FeCo9 (space group Amm2) / EAM (force field) / bulk elastic modulus 182 GPa
Ba2ZrTiO6 (space group P4mm), -2.4% biaxial strain in the (001) plane / MACE-MPA-0+D3(BJ) (machine-learned potential) / V/N 13.8 Å^3/atom
Mg$_2$Sn$_3$O$_8$ (space group P6$_3$mc) / DFT (PBE) / V/N 12.6 Å^3/atom
SrPbZr$_2$O$_6$ (space group I$\bar{4}$2m), +2% uniaxial strain along [100] / DFT (PBEsol) / conduction-band effective mass 0.47 m₀
WSe2, sheet, +6% uniaxial strain in its plane, at right angles to a shortest lattice vector, other dimensions held / DFT (PBEsol) / electron work function 5.01 eV
Ca$_3$CrN$_3$ (space group P6$_3$/m), at 5 GPa / DFT-LDA (remark: doubtful) / V/N 14.6 Å^3/atom; vs lab value: Ca3CrN3 (Cmcm) at ambient pressure: volume = 15.72 Å³/atom (diffraction)
NiAl$_2$ (space group P$\bar{3}$m1), +1.5% biaxial strain in the (0001) plane / MEAM (force field) / V/N 14.3 Å^3/atom
PbRuO$_4$ (space group Cmmm) / DFT (PBE) / V/N 13.0 Å^3/atom
Sr2LaNbO6 (space group P4/mmm) / DFT (PBE) / V/N 16.4 Å^3/atom
Sn$_2$Al (space group I4/mmm), -3% uniaxial strain along [110] / SevenNet-l3i5 (machine-learned potential) / V/N 24.2 Å^3/atom
KNaAgI$_3$ (space group Pmm2) / PBE+D3 (remark: doubtful; without LO-TO splitting) / highest-frequency Γ mode without LO–TO splitting 311 cm⁻¹
wurtzite SiGe (space group P63mc), -2.4% biaxial strain in the (0001) plane / PET-OMat-S (machine-learned potential) (remark: without LO-TO splitting) / highest-frequency Γ mode without LO–TO splitting 415 cm⁻¹; vs lab value: Si0.5Ge0.5 (diamond-type random alloy, Fd-3m): highest zone-centre phonon = 490 cm⁻¹ (film, 300 K, Raman scattering)